{"formula": "MoSeTe", "sg": "P3m1, trigonal", "case": "-0.75% equibiaxial strain in (0001)", "xc": "PBE0@PBE", "calculated smallest direct gap [eV]": 1.866}
{"formula": "Hf3TiN2", "sg": "Amm2", "xc": "PBE", "volume [Å³/atom]": 14.7}
{"formula": "MgZnTi2O6", "sg": "R3", "case": "-0.5% biaxial strain in the (0001) plane", "xc": "GLLB-SC", "calculated band gap [eV]": 5.43}
{"formula": "VTa2NbC4", "sg": "Pmm2", "case": "-0.75% uniaxial strain along [100]", "xc": "LDA", "energy relative to the unstrained cell [meV/atom]": 0.971, "uniaxial stress, positive in tension [GPa]": -3.781}
{"formula": "CrCoNi₂B₄", "sg": "Pm, monoclinic", "case": "+0.75% equibiaxial strain in (001)", "xc": "PBE", "density of states within about 0.2 eV of the Fermi level [states/eV per atom]": 0.486, "energy relative to the unstrained cell [meV/atom]": 0.927, "mean in-plane stress, positive in tension [GPa]": 2.749}
{"formula": "ordered Ge₀.₅Si₀.₅O₂", "sg": "P2/c, monoclinic", "case": "+2% biaxial strain in (001), no Poisson relaxation", "xc": "PBE", "mean in-plane stress, positive in tension [GPa]": 10.15}
{"formula": "ordered Sn₀.₂₅Ge₀.₇₅Te", "sg": "Pm, monoclinic", "case": "-2% equibiaxial strain in (001)", "xc": "vdW-DF", "remark": "doubtful", "density of states within about 0.2 eV of the Fermi level [states/eV per atom]": 0.057}
{"formula": "LiAg₂", "sg": "P3̄m1, trigonal", "xc": "PET-OMat-S (machine-learned potential)", "elastic constant C44 [GPa]": 16.14, "Poisson's ratio (Hill average)": 0.351, "longitudinal speed of sound in a polycrystal [km/s]": 3.345, "transverse speed of sound in a polycrystal [km/s]": 1.603, "elastic Debye temperature [K]": 209.2}
{"formula": "B2 ScRu", "case": "8 GPa", "xc": "PBEsol", "lattice constant a [Å]": 3.120, "density [g/cm³]": 7.980, "mean distance to the nearest neighbour [Å]": 2.702, "shortest distance from Ru to its first shell of neighbours [Å]": 2.702, "longest distance from Ru to its first shell of neighbours [Å]": 2.702, "change in volume [%]": -4.526, "experiment": "ScRu (B2, Pm-3m) at ambient pressure: density = 7.4 g/cm³; ScRu (Pm-3m) at ambient pressure: a = 3.203 Å (diffraction)"}
{"formula": "Co₂Cu", "sg": "I4/mcm, tetragonal", "xc": "PET-OMat-S (machine-learned potential)", "volume [Å³/atom]": 11.8}
{"formula": "GeBi₂S₄", "sg": "R3̄m, rhombohedral", "xc": "LDA", "remark": "doubtful: it relaxed to a cell whose proportions differ from the given one's by over 8%", "shear modulus (Hill average) [GPa]": 12.00, "Young's modulus (Hill average) [GPa]": 33.67, "elastic constant C11 [GPa]": 85.52, "elastic constant C12 [GPa]": 60.05, "elastic constant C13 [GPa]": 44.97, "elastic constant C33 [GPa]": 64.25}
{"formula": "HfSnTe₂Se₂", "sg": "C2, monoclinic", "case": "+0.75% uniaxial deformation along [100]", "xc": "GLLB-SC", "electron effective mass [m_e]": 0.52}
{"formula": "Ba₂LaNbO₆", "sg": "C2/m, monoclinic", "case": "-1.2% equibiaxial strain in (001)", "xc": "r2SCAN", "energy relative to the unstrained cell [meV/atom]": 2.551, "mean in-plane stress, positive in tension [GPa]": -2.151}
{"formula": "As₂Te₃", "case": "two-dimensional crystal, biaxial in-plane strain ε = +2.4%", "xc": "WC", "electron affinity [eV]": 4.39}
{"formula": "LaPt₂Si", "sg": "R3̄m, rhombohedral", "case": "+2% uniaxial deformation along [112̄0]", "xc": "PBE", "volume [Å³/atom]": 20.9}
{"formula": "Ti₅C₂N₃", "sg": "R3̄m, rhombohedral", "xc": "PBEsol", "density of states within about 0.2 eV of the Fermi level [states/eV per atom]": 0.318}
{"formula": "RhSi", "sg": "P2₁/c, monoclinic", "case": "-1.5% equibiaxial strain in (100)", "xc": "PBE", "mean in-plane stress, positive in tension [GPa]": -5.865}
{"formula": "ordered In₀.₇₅Al₀.₂₅N", "sg": "Pmm2, orthorhombic", "xc": "PBEsol", "volume [Å³/atom]": 14.1}
{"formula": "ordered Si₀.₅Ge₀.₅", "sg": "Cm, monoclinic", "xc": "PBEsol", "shortest distance from Si to another atom [Å]": 2.357}
{"formula": "Ga₂AlSb₃", "sg": "I4̄m2, tetragonal", "case": "-2% equibiaxial strain in (001)", "xc": "MACE-MPA-0 (machine-learned potential)", "lowest optical phonon at the zone centre (negative if imaginary) [cm⁻¹]": 54.93}
{"formula": "VS₂", "case": "two-dimensional crystal", "xc": "PBEsol", "remark": "doubtful", "magnetic moment [μB/atom]": 0.04}
{"formula": "FePtNi₆", "sg": "P4/mmm, tetragonal", "case": "+0.75% uniaxial deformation along [001]", "xc": "EAM (force field)", "energy relative to the unstrained cell [meV/atom]": 0.174, "uniaxial stress, positive in tension [GPa]": 0.679}
{"formula": "BaSrHgAs₂", "sg": "P3m1, trigonal", "xc": "PBE", "volume [Å³/atom]": 32.4}
{"formula": "KLi₂AuO₂", "sg": "Ama2, orthorhombic", "xc": "PBE", "volume [Å³/atom]": 16.0}